First-principles data

GGA-PBEsol predicts that La3CAs (Pm-3m) has an atomic volume of 25.5 Å3/atom. CHGNet 0.3.0 (machine-learned potential) gives zinc-blende BP (F4̄3m) (uniaxial [110] strain of -1%) an atomic volume of 11.7 Å3/atom. In the lab, unstrained BP (F-43m) shows a volume of 11.77 Å³/atom (diffraction). rVV10 predicts that BiAsSe (C2/m) (at 2 GPa) has an atomic volume of 27.7 Å3/atom. r2SCAN+D3(BJ) gives Y₂Cl₂I₃Br (P1) an atomic volume of 39.0 Å3/atom. SOGGA predicts that Nb₄Rh₄Sn₃Sb (P4̄3m) has an atomic volume of 19.0 Å3/atom. r2SCAN+rVV10 predicts that L10 FeCo (P4/mmm) has an atomic volume of 11.3 Å3/atom. In the lab, FeCo (Pm-3m) shows a volume of 11.66 Å³/atom (diffraction). r²SCAN predicts that Zr3Ga (Pmmn) has an atomic volume of 20.9 Å3/atom. rVV10 gives Ti₃InN (Pm3̄m) (biaxially strained by -1% in the (001) plane) an atomic volume of 15.0 Å3/atom. r2SCAN-L gives Ag2GeTe2S (Cmc21) an atomic volume of 28.3 Å3/atom. DFT-LDA predicts that K₂TlCl₃ (Immm) has an atomic volume of 29.0 Å3/atom. r²SCAN predicts that Ba₂Cu₂Cd₂S₅ (C2/m) (uniaxial [001] strain of -1%) has an atomic volume of 23.0 Å3/atom. DFT-LDA predicts that Ca₂BiBr (R3̄m) (uniaxial [0001] strain of +1%) has an atomic volume of 30.7 Å3/atom. r²SCAN gives BaSnF₆ (R3̄m) an atomic volume of 15.1 Å3/atom. PET-OMAD-S (machine-learned potential) predicts that MgAl₂Se₄ (I4̄2m) (biaxially strained by +3% in the (001) plane) has an atomic volume of 25.4 Å3/atom. r2SCAN+SOC predicts that Zr₂GaAl₃ (R3̄m) has an atomic volume of 17.3 Å3/atom. HSE12s predicts that MgSc₂C (R3̄m) has an atomic volume of 19.3 Å3/atom.